DFT results

compound & symmetry & functional & elastic constant C44 [GPa] & Poisson's ratio (Hill average) & longitudinal speed of sound in a polycrystal [km/s] & transverse speed of sound in a polycrystal [km/s] & elastic Debye temperature [K] & experimental value \\
\hline
MgAg$_{2}$ZrSe$_{4}$ & I$\bar{4}$ & PET-OMat-S (machine-learned potential) & 13.05 & 0.395 & 3.498 & 1.455 & 161.4 & - \\
Pt (platinum) & Fm$\bar{3}$m & AM05 & 90.89 & 0.383 & 4.251 & 1.854 & 253.3 & C44 = 77 GPa (extrapolated to 0 K), Poisson's ratio = 0.3961 (cubic, 298 K), longitudinal speed of sound = 3.96 km/s (298 K), transverse speed of sound = 1730 m/s (293 K), Debye temperature = 240 K (fcc) \\
BeZnGe$_{2}$As$_{4}$ & I$\bar{4}$2m & PET-MAD-S 1.6 (machine-learned potential) & 58.07 & 0.225 & 5.024 & 2.994 & 356.4 & - \\
Ru3RhCo6 & P3m1 & MACE-MPA-0 (machine-learned potential) & 95.68 & 0.279 & 6.104 & 3.378 & 485.0 & - \\
TaNi$_{7}$ & P$\bar{6}$m2 & DFT-r2SCAN & 68.97 & 0.337 & 5.628 & 2.792 & 416.5 & - \\
Mg$_{2}$Sc$_{2}$O$_{5}$ & P6$_{3}$/mmc & MACE-MPA-0 (machine-learned potential) & 50.03 & 0.327 & 7.810 & 3.961 & 569.1 & - \\
HfTi$_{4}$N$_{5}$ & I4/mmm & GFN1-xTB (tight binding) & 100.6 & 0.288 & 6.891 & 3.761 & 592.1 & - \\
Be$_{3}$Hg$_{3}$SeTe$_{5}$ & P3m1 & MACE-MPA-0 (machine-learned potential) & 12.70 & 0.339 & 3.278 & 1.619 & 177.2 & - \\
Ti5ZnGa2 & I4/mmm & SevenNet-0 (machine-learned potential) & 29.30 & 0.417 & 5.019 & 1.892 & 252.9 & - \\
Zr$_{2}$CdC & P6$_{3}$/mmc & PET-OMat-S (machine-learned potential) & 32.73 & 0.270 & 4.947 & 2.775 & 347.6 & - \\
Fe$_{9}$Al$_{2}$Si & P$\bar{3}$m1 & MACE-MPA-0 (machine-learned potential) & 46.73 & 0.375 & 5.834 & 2.608 & 386.4 & - \\
Mo$_{2}$P (dimolybdenum phosphide) & I4/mcm & PET-OMAD-S (machine-learned potential) & 81.13 & 0.332 & 6.530 & 3.275 & 456.4 & - \\
CaMgSb & I4/mmm & PET-OMat-S (machine-learned potential) & 24.18 & 0.222 & 4.582 & 2.739 & 300.9 & - \\
Mg$_{3}$Lu$_{4}$Ga & P4/mmm & PET-OMAD-S (machine-learned potential) & 49.35 & 0.293 & 3.390 & 1.835 & 212.9 & - \\
U2NiAgSn2 & P-6m2 & PET-OMat-S (machine-learned potential) & 63.28 & 0.299 & 3.586 & 1.921 & 232.1 & - \\
Zr$_{5}$Ru$_{4}$In & P4/mmm & DFT-r2SCAN & 67.81 & 0.307 & 5.284 & 2.788 & 352.2 & - \\